DFT results

K2NiF4-type Sr2MnO4(001) slab, 18.8 Å film | DFT-PBE (remark: not the ground state; doubtful) | average DOS within approximately ±0.2 eV of the Fermi level 0.080 states/eV per atom | electron spin polarization in an energy window around EF 99.82 %
MoGeSi (I4mm, no. 107) | optB88-vdW (remark: doubtful: it includes the strain energy of another functional's geometry) | formation energy -0.07 eV atom⁻¹
TiMoAl10 (P312), neutral Ti-on-Al antisite (site 4 of 5), 36-atom cell | DFT-PBE | average DOS within approximately ±0.4 eV of the Fermi level 0.474 states/eV per atom
GeSi5N8 (R-3m), neutral N interstitial, 28-atom cell | DFT-r2SCAN | total magnetization of the cell 1 Bohr magnetons | maximum atom-resolved spin moment 0.320 Bohr magnetons
gahnite (zinc aluminate) | rSCAN | calculated band gap Eg 4.80 eV
BiSi2NbO8(100) slab (I-4m2, no. 119), 3.4 Å film | DFT-PBE | electron affinity χ 5.31 eV
rock-salt TiN (Fm-3m) | DFT-r2SCAN | a 4.240 angstrom [experimental value: a = 4.24 Å (rock salt, 300 K)]
ZrSSe (P3m1, no. 156), 2D sheet, 1 layer | DFT-HSE06 | calculated band gap Eg 1.32 eV [experimental value: bulk ZrSSe (alloy, P-3m1): band gap = 1.32 eV (optical absorption)]
CdHgTe2 (P-4m2, no. 115), Bi at the Cd position, 1 in 8 | PET-OMat-S (machine-learned potential) | energy of substitution 1.13 eV
Sc4InGaN6 (C2/m), neutral Sc vacancy (site 2 of 2), 24-atom cell | revPBE (remark: doubtful: the moment doesn't fit the electron count, so bands are partly filled on this k-mesh) | total magnetization of the cell 1.75 Bohr magnetons | maximum atom-resolved spin moment 0.404 Bohr magnetons
PtPdSi2 (P21/m), (010) surface, 3.6 Å film | PET-OMat-S (machine-learned potential) | surface formation energy 1.10 J/m²
Y3Lu2AlO9 (P31m) | MACE-MPA-0 (machine-learned potential) | formation energy -3.58 eV atom⁻¹
B2 CoFe(110) slab, 7.9 Å film | DFT-PBEsol | average DOS within approximately ±0.2 eV of the Fermi level 0.676 states/eV per atom | electron spin polarization in an energy window around EF -56.54 % | maximum atom-resolved spin moment 2.843 Bohr magnetons
Nb4CN(010) slab (P2_1/m, no. 11), 7.8 Å film | DFT-PBEsol | surface formation energy 3.11 J/m²
In4B2As3P3 (P1, no. 1) | DFT-PBEsol | formation energy -0.04 eV atom⁻¹
wurtzite boron nitride(10-10) slab, 11.1 Å film | revPBE | ionization energy 6.42 eV
HfTiN2 (P4/nmm), (100) surface, 9.4 Å film | DFT-PBE | WF 3.49 eV
PtNi3Al4 (C2/m, no. 12), Ir at the Pt position, 1 in 4 | DFT-PBEsol | energy of substitution 0.19 eV
MgZnO2 (R-3m), (11-20) surface, 9.0 Å film | PW91 | electron affinity χ 3.43 eV
Si3GeC2 (Pm, no. 6) | WC (remark: doubtful: it includes the strain energy of another functional's geometry) | formation energy 0.31 eV atom⁻¹
Cd3HgTe4 (P-43m, no. 215) | DFT-r2SCAN | Debye temperature from elastic constants 153.7 K
Nb6AlSiC4 (P-6m2, no. 187), B at the C position (site 2 of 2), 1 in 16 | DFT-r2SCAN | average DOS within approximately ±0.4 eV of the Fermi level 0.354 states/eV per atom
Co2NiSi6(100) slab (I4/mmm, no. 139), 7.5 Å film | WC (remark: doubtful: it includes the strain energy of another functional's geometry) | surface formation energy 1.89 J/m²
InAlAsSb (P3m1), (11-20) surface, 13.0 Å film | DFT-PBEsol | mean distance to the closest neighbouring atom 2.542 angstrom | film thickness measured between the outermost atomic centers 11.42 angstrom | shortest interatomic distance 2.409 angstrom